Computed values

DFT-PBEsol run on WPtNi₆ (space group P4/mmm) (remark: without LO-TO splitting) finished: highest-frequency Γ mode without LO–TO splitting = 270 cm^-1
MGGAC run on C₅H₄N₂O₃Se₂ (space group P1̄), pressurized to 6 GPa finished: calculated minimum vertical band gap = 2.478 eV
HSE12 run on Nb₈Si (space group I4/mmm) finished: average volume per atom = 17 A^3/atom
DFT (LDA) run on AlB₂Sb₃ (space group P6₃mc) finished: N(E) within ~0.4 eV of EF = 0.155 states/eV per atom
DFT-r2SCAN run on La₂IrIn₈ (space group P4/mmm) finished: N(E) within ~0.4 eV of EF = 0.380 states/eV per atom
PET-OMat-S (machine-learned potential) run on Ti5TaPt6 (space group Cmmm) (remark: without LO-TO splitting) finished: highest-frequency Γ mode without LO–TO splitting = 267 cm^-1
HSE06+BSE run on C7H6ClN3O4S2 (space group P1), +1.5% biaxial strain in the (001) plane finished: Eb (lowest direct exciton) = 1.614 eV, energy of the first bright exciton = 3.172 eV, n at 589 nm including e–h interaction = 1.926
PET-OMAD-S (machine-learned potential) run on Cd₆SnS₃Se₄ (space group Cm), -1% equibiaxial strain in (001) finished: energy difference ΔE with respect to the unstrained lattice = 1.469 meV atom⁻¹, average in-plane stress (tensile positive) = -1.086 GPa
r2SCAN+D3(BJ) run on MoNbS₄ (space group Pmmn), at the lattice parameters of MoReS₄ finished: average nearest-neighbor distance = 2.402 angstrom, avg. NN distance at the Nb site (6 neighbors) = 2.429 angstrom
DFT-r2SCAN run on PbTe (space group P6₃/mmc), wurtzite-type initial configuration finished: C11 = 42.26 GPa, C12 = 45.79 GPa, C13 = 6.60 GPa, C33 = 87.89 GPa, C44 = 9.45 GPa, total energy with respect to the NiAs structure type = 84.57 meV atom⁻¹
DFT-PBEsol run on In2Al2SeS3 (space group Cm), Cm order with 40% unlike pairs finished: N(E) within ~0.4 eV of EF = 0.075 states/eV per atom
DFT-HSE06 run on Au₃In₃S₃Te₂Se (space group Cm) (remark: doubtful: this method may have relaxed the cell to another structure than the given one) finished: ΔEf = -0.3 eV atom⁻¹
rev-vdW-DF2 run on Sn5Ge3O8 (space group P4mm), -2.4% biaxial strain in the (001) plane finished: unit-cell edge length a = 3.666 angstrom, unit-cell parameter c = 19.06 angstrom, density ρ = 6.090 g/cm^3, average nearest-neighbor distance = 2.139 angstrom, min. Sn–1NN distance = 2.193 angstrom, longest center-to-vertex distance in the Sn coordination polyhedron = 2.212 angstrom
DFT-HSE06 run on NaAgO₂ (space group Pmmm) finished: density ρ = 5.095 g/cm^3, average nearest-neighbor distance = 2.143 angstrom, unit-cell edge length a = 2.886 angstrom, lattice parameter b = 3.295 angstrom, unit-cell parameter c = 5.582 angstrom, avg. NN distance at the Na site (10 neighbors) = 2.668 angstrom
MVS run on Hf₃Co₆B₃Si₂Ge (space group Fmm2), -0.75% equibiaxial strain in (001) finished: N(E) within ~0.4 eV of EF = 0.520 states/eV per atom
rev-vdW-DF2 run on InAlS₂Se (space group Cmc2₁) finished: lowest ω_opt(Γ) (< 0 if imaginary) = 40.61 cm^-1
HSE06+D3(BJ) run on MoWZr₂S₈ (space group P3m1) finished: calculated energy gap = 0.0 eV
DFT (LDA) run on alpha-CsReO₄, pressurized to 8 GPa finished: calculated minimum vertical band gap = 4.292 eV
DFT-HSE06 run on PdTl2Br4Cl2 (space group I4/mmm) finished: calculated energy gap = 1.1 eV
DFT-HSE06 run on HgScAu (space group P6₃/mmc) finished: average volume per atom = 20 A^3/atom
rVV10 run on Si₂H₂Cl₄ (space group P2₁/c) (remark: doubtful) finished: CBM effective mass = 1.77 m₀
HLE16 run on CdBi2S4 (space group R-3m) finished: CBM effective mass = 0.32 m₀
DFT-HSE06 run on Fe2PdAl2B2 (space group Cmmm) finished: net magnetic moment μ = 0.5 μB/atom
PBEsol+DMFT run on AgMnAuAsTe4 (space group I-4) finished: calculated energy gap = 0.0 eV
MACE-MPA-0 (machine-learned potential) run on YTaN2O (space group C2/m) finished: ΔEf = -1.9 eV atom⁻¹
PET-OMat-S (machine-learned potential) run on Ga₂AlTe₄ (space group P1) finished: average volume per atom = 34 A^3/atom
r2SCAN+D3(BJ)-ATM run on C7H4Cl2Se (space group P21/m) (remark: without LO-TO splitting) finished: highest-frequency Γ mode without LO–TO splitting = 3198 cm^-1
v2-sregTM run on L21 Ni₂CuSn finished: N(E) within ~0.2 eV of EF = 0.536 states/eV per atom, ⟨vF⟩ = 6.267 10⁵ m/s
DFT-PBEsol run on CeSc₂In₃ (space group P4/mmm), at the lattice parameters of CeY₂In₃ finished: net magnetic moment μ = 0.1 μB/atom
MGGAC run on ReFeGe (space group P6₃/mmc) finished: N(E) within ~0.2 eV of EF = 0.832 states/eV per atom, spin polarization near the Fermi level = -52.66 %, maximum local spin moment = 2.535 Bohr magnetons
DFT-r2SCAN run on NbW2CrN2 (space group P4mm) finished: density ρ = 12.96 g/cm^3, average nearest-neighbor distance = 2.111 angstrom, unit-cell edge length a = 3.024 angstrom, unit-cell parameter c = 7.571 angstrom, avg. NN distance at the Nb site (5 neighbors) = 2.188 angstrom
DFT-PBEsol run on wurtzite-derived Mg₂PN₃ finished: calculated energy gap = 3.6 eV [observed: band gap = 5.0 eV (powder, diffuse reflectance)]